Calculated properties

Task: estimate the rev-vdW-DF2 result for ZnAl2GeO6 in P-3m1.
Answer: reflectance R at λ = 589 nm 9.573 %, refractive index at 589 nm 1.895, extinction coefficient at 589 nm 0.036, refractive index at 193 nm 2.149 and extinction coefficient at 193 nm 0.429

Task: estimate the N12 result for YCrRh6 in P4/mmm.
Answer: DOS within ~0.2 eV of EF 0.908 states/eV per atom

Q: What does PBEsol+DMFT give for Mn2Pt2Ni7 intermetallic in C2/m?
A: The computed band gap is 0.00 eV.

Q: What does DFT-r2SCAN give for cubic WSnO4?
A: The lattice parameter a is 7.346 angstrom, the calculated density is 6.141 g/cm3 and the ⟨dNN⟩ is 1.851 angstrom.
In the lab, it shows a = 7.299 Å.

Task: estimate the DFT-PBEsol result for KAgPtF6 (potassium silver platinum fluoride) in P312 (-1% biaxial strain in the (0001) plane).
Answer: mean atomic volume 17.6 Å³/atom

Task: estimate the DFT-r2SCAN result for SrGaTaO5 (strontium gallium tantalum oxide) in C2/c (+1.5% uniaxial strain along [010], other dimensions held).
Answer: effective mass of electrons 0.69 m_e

Task: estimate the DFT-HSE06 result for Ge4Sb2S7 in R-3m (-2% uniaxial strain along [1-100]).
Answer: computed band gap 0.52 eV

Q: What does PBEsol+SOC give for Co4MgIn3 intermetallic in P4/mmm?
A: The DOS within ~0.2 eV of EF is 0.591 states/eV per atom.

Task: estimate the DFT-PBEsol result for ZrMoWO8 (zirconium molybdenum tungsten oxide) in Cm (-0.75% uniaxial strain along [010]).
Answer: effective mass of electrons 0.84 m_e

Q: What does DFT-r2SCAN give for CsCuBr3 (cesium copper bromide) in I4/mmm (+2.4% uniaxial strain along [001])?
A: The E_strained − E_unstrained is 1.196 meV atom⁻¹ and the σ (uniaxial, tension positive) is 0.542 GPa.

Task: estimate the DFT-PBEsol result for stannite BeCu2SnS4.
Answer: formation energy per atom -0.54 eV/atom

Task: estimate the DFT-HSE06 result for Ta4ReWMnFe in Pmm2 (remark: doubtful).
Answer: formation energy per atom -0.03 eV/atom

Q: What does RPA@r²SCAN give for Mo5Ru intermetallic in P4/mmm?
A: The formation energy per atom is 0.10 eV/atom.

Q: What does rigid-ion Morse (force field) give for Sn3GeO8 in Immm (-0.8% biaxial strain in the (001) plane)?
A: The mean atomic volume is 11.2 Å³/atom.

Q: What does DFT-HSE06 give for VB4 (vanadium boride) in Immm?
A: The computed band gap is 0.00 eV.

Task: estimate the DFT (LDA) result for BaSrZnP2 (barium strontium zinc phosphide) in Cmc2_1.
Answer: direction-averaged hole mass mh (harmonic mean) 0.316 m_e